At the LAK level, HgS (P3121, trigonal) shows a DOS within ~0.2 eV of EF of 0.216 states/eV per atom.

At the DFT (PBE) level, CaO4S (F-43m, cubic) (uniaxial strain ∥ [001]: +0.5%) shows a volume per atom of 26 Å³/atom. Experiment gives unstrained CaO4S (Cmcm) a volume of 12.73 Å³/atom (diffraction).

At the HSE06 hybrid DFT level, a 2D sheet of SSeV (strained -0.5% along both in-plane axes) shows a highest spin moment of any atom of 1.224 μ_B.

At the PET-OMAD-S (machine-learned potential) level, Y2AuP3 (P-6m2) (remark: without LO-TO splitting) shows a maximum zone-center phonon frequency (no LO-TO splitting) of 277 cm^-1.

According to PET-OMat-S (machine-learned potential), wurtzite AsGa (P63mc, hexagonal) has a frequency of the lowest Γ-point optical mode (negative values denote imaginary frequencies) of 52.44 cm^-1.

At the rev-vdW-DF2 level, ordered PbS0.5Se0.25Te0.25 (Pm, monoclinic) shows an average nearest-neighbor distance at the 3-coordinate Pb site of 2.988 Å.

According to GW (G0W0@PBE), MgO2Pb (P4/nmm, tetragonal) (uniaxial strain ∥ [001]: +1.6%) has a computed minimum direct energy gap of 2.780 eV.

At the DFT (PBEsol) level, CsF6HfK (P3m1, trigonal) (biaxially strained by -2.4% in the (0001) plane) shows a volume per atom of 17 Å³/atom.

At the DFT-LDA level, Mg4Sb2Se (P4/mmm, tetragonal) shows a density ρ of 3.889 g/cm^3, a ⟨dNN⟩ of 2.793 Å, a cell length a of 5.670 Å, a c lattice constant of 5.573 Å and an average nearest-neighbor distance at the 6-coordinate Sb site of 2.819 Å.

At the PBE+D3(BJ) level, S5SeZr3 (P3m1, trigonal) shows a bulk modulus of 39 GPa.

According to AM05, GaReZn4 (F-43m, cubic) has an E_form of 0.3 eV atom⁻¹.

At the SevenNet-0 (machine-learned potential) level, ordered Ti0.5Hf0.5O2 (Cmmm, orthorhombic) shows a volume per atom of 12 Å³/atom.

At the HSE06@PBE level, GeO6Si2 (C2, monoclinic) shows a computed bandgap energy of 6.6 eV.

According to DFT-LDA, a 2D sheet of MoSeTe has a computed minimum direct energy gap of 1.449 eV.

At the DFT (PBEsol) level, KO6Sn2Y (Fm-3m, cubic) shows a computed minimum direct energy gap of 1.736 eV.

According to PBE+D3(BJ), ordered WSe0.75Te1.25 (Pm, monoclinic) (biaxially strained by +1% in the (001) plane) has a DOS within ~0.4 eV of EF of 0.277 states/eV per atom, an elastic strain energy of 2.630 meV per atom and an average in-plane stress (σxx + σyy)/2 (tensile > 0) of 1.907 GPa.